r2SCAN+D3(BJ) run on Sb2OS2 (Cmc2_1) (remark: doubtful: it relaxed to a cell whose proportions differ from the given one's by over 8%) finished: cell volume per atom = 21.3 Å³/atom; vs measured: Sb2OS2 (P-1): volume = 21.36 Å³/atom (diffraction)